Crystal, Space group, Case, Theory, Result, experiment
Ba3O6Y2, "I4/mmm, #139", -, "a learned potential, harmonic, on a structure that the potential relaxed and DFT didn't", "lowest optical phonon at Γ (negative if imaginary) by a learned potential 46 cm⁻¹; highest phonon at Γ without the LO shift by a learned potential 585 cm⁻¹; lowest phonon among the waves that double the cell (negative if imaginary) by a learned potential -84 cm⁻¹; most imaginary phonon (negative, or 0 if there is none) by a learned potential -84 cm⁻¹; top of the phonon spectrum by a learned potential 677 cm⁻¹", -
BaCa7Sn16O40, Fmm2, -, "a learned potential, harmonic, on a structure that the potential relaxed and DFT didn't", "lowest optical phonon at Γ (negative if imaginary) by a learned potential -61 cm⁻¹; highest phonon at Γ without the LO shift by a learned potential 789 cm⁻¹; lowest phonon among the waves that double the cell (negative if imaginary) by a learned potential -62 cm⁻¹; most imaginary phonon (negative, or 0 if there is none) by a learned potential -62 cm⁻¹; top of the phonon spectrum by a learned potential 792 cm⁻¹", -
YF3 (yttrium fluoride), "P-3c1, #165", -, "a learned potential, harmonic, on a structure that the potential relaxed and DFT didn't", "lowest optical phonon at Γ (negative if imaginary) by a learned potential 30 cm⁻¹; highest phonon at Γ without the LO shift by a learned potential 498 cm⁻¹; lowest phonon among the waves that double the cell (negative if imaginary) by a learned potential 58 cm⁻¹; most imaginary phonon (negative, or 0 if there is none) by a learned potential 0 cm⁻¹; top of the phonon spectrum by a learned potential 536 cm⁻¹; mean phonon frequency by a learned potential 282 cm⁻¹", "YF3 (Pnma): highest zone-centre phonon 514 cm⁻¹ (295 K, polarized Raman)"
Sc7In24SbS48, R3, element: Sb, "a learned potential, harmonic, on a structure that the potential relaxed and DFT didn't", "lowest optical phonon at Γ (negative if imaginary) by a learned potential 50 cm⁻¹; highest phonon at Γ without the LO shift by a learned potential 373 cm⁻¹; lowest phonon among the waves that double the cell (negative if imaginary) by a learned potential 40 cm⁻¹; most imaginary phonon (negative, or 0 if there is none) by a learned potential 0 cm⁻¹; top of the phonon spectrum by a learned potential 389 cm⁻¹; mean phonon frequency by a learned potential 201 cm⁻¹", -
Cu3PO4 (copper(I) phosphate), "P-3m1, #164", -, "a learned potential, harmonic, on a structure that the potential relaxed and DFT didn't", "lowest optical phonon at Γ (negative if imaginary) by a learned potential 27 cm⁻¹; highest phonon at Γ without the LO shift by a learned potential 1074 cm⁻¹; lowest phonon among the waves that double the cell (negative if imaginary) by a learned potential 29 cm⁻¹; most imaginary phonon (negative, or 0 if there is none) by a learned potential 0 cm⁻¹; top of the phonon spectrum by a learned potential 1131 cm⁻¹; mean phonon frequency by a learned potential 379 cm⁻¹", -